First-principles data

We ran SevenNet-l3i5 (machine-learned potential) on WTa3Nb8 (space group C2/m, no. 12) and found that its volume is 18 Å³ per atom.
We ran SevenNet-l3i5 (machine-learned potential) on 312 MAX phase Ti3C2Ge (+1.6% biaxial strain in the (0001) plane) and found that its volume is 13 Å³ per atom.
When SiSb2Te4 (space group R-3m) is calculated with rev-vdW-DF2, the volume is 30 Å³ per atom.
When GaMg2Ag (space group R3m, no. 160) is calculated with r2SCAN+SOC, the volume is 19 Å³ per atom.
We ran r2SCAN meta-GGA on Ag2Te2Se (space group C2/m) and found that its volume is 26 Å³ per atom.
When NbTa5 (space group Cmmm) is calculated with DFT (PBEsol), the volume is 18 Å³ per atom.
When Al2CuCo3 (space group P4mm, no. 99) (+1.5% biaxial strain in the (001) plane) is calculated with DFT (PBEsol), the volume is 11 Å³ per atom.
We ran optB86b-vdW on InAu5Sb (space group P4/mmm, no. 123) and found that its volume is 20 Å³ per atom.
We ran r2SCAN meta-GGA on AlGa2N3 (space group I-4m2, no. 119) (-0.75% biaxial strain in the (110) plane) and found that its volume is 11 Å³ per atom.
When VNa2KO4 (space group I-42m, no. 121) (at 2.5 GPa) is calculated with PET-OMat-S (machine-learned potential), the volume is 15 Å³ per atom.
We ran DFT (PBEsol) on Zr2TiMgC (space group P4/mmm, no. 123) and found that its volume is 18 Å³ per atom.
We ran HSE12 on ZrHfLu4N6 (space group C2/m, no. 12) and found that its volume is 13 Å³ per atom.
We ran PET-MAD-S 1.6+D3(BJ) (machine-learned potential) on ThCaCs2Se4 (space group P2/m, no. 10) and found that its volume is 34 Å³ per atom.
We ran HSEsol on AlZn3 (space group I4/mmm, no. 139) and found that its volume is 15 Å³ per atom.
When AlGa3PAs3 (space group P3m1, no. 156) (+2% biaxial strain in the (0001) plane) is calculated with PET-OMat-S+D3(BJ) (machine-learned potential), the volume is 23 Å³ per atom.
We ran MACE-MPA-0+D3(BJ) (machine-learned potential) on AuSrO2 (space group C2/m, no. 12) and found that its volume is 16 Å³ per atom.
We ran PET-OMat-S (machine-learned potential) on nickel(II) metavanadate (space group C2/m, no. 12) (remark: doubtful: it relaxed to a cell whose proportions differ from the given one's by over 8%) and found that its volume is 14 Å³ per atom. In the lab, NiV2O6 (P-1) shows a volume of 10.88 Å³/atom (diffraction).
We ran HSE06 hybrid DFT on CdKCsO2 (space group C2/m, no. 12) and found that its volume is 22 Å³ per atom.
When Zr2SSe3 (space group C2/m) is calculated with rVV10, the volume is 25 Å³ per atom.
We ran r2SCAN meta-GGA on ScSF (space group P4/nmm, no. 129) and found that its volume is 14 Å³ per atom.
We ran r2SCAN meta-GGA on Th2ZnMgN4 (space group Pmm2, no. 25) and found that its volume is 16 Å³ per atom.
We ran r2SCAN meta-GGA on stannite-type ZnAg2GeSe4 and found that its volume is 25 Å³ per atom.
We ran DFT (PBEsol) on RbCsHg2As2 (space group P-3m1) and found that its volume is 33 Å³ per atom.
When SnPt7 (space group Fm-3m, no. 225) is calculated with r2SCAN-L, the volume is 16 Å³ per atom.
When HgRb2Br3Cl (space group Cm, no. 8) is calculated with r2SCAN meta-GGA, the volume is 36 Å³ per atom.
We ran optB88-vdW on gallium sesquioxide (space group Pbcn, no. 60) and found that its volume is 10 Å³ per atom. Experimentally, Ga2O3 (C2/m) has a volume of 10.44 Å³/atom (273 K, diffraction).
When Li2KSb (space group Pmmn, no. 59) is calculated with PET-OMAD-S+D3(BJ) (machine-learned potential), the volume is 24 Å³ per atom.
We ran r2SCAN meta-GGA on molybdenum boron carbide (space group Amm2, no. 38) and found that its volume is 10 Å³ per atom.
When Cu3LiSSe (space group P3m1, no. 156) is calculated with r2SCAN meta-GGA, the volume is 21 Å³ per atom.
We ran optB88-vdW on In5AuSc (space group P4/mmm, no. 123) and found that its volume is 24 Å³ per atom.
When SnCdPbMgTe4 (space group P2/m, no. 10) is calculated with r2SCAN meta-GGA, the volume is 31 Å³ per atom.
We ran r2SCAN+rVV10 on AuTiSc2C (space group P4/mmm, no. 123) (at 4 GPa) and found that its volume is 16 Å³ per atom.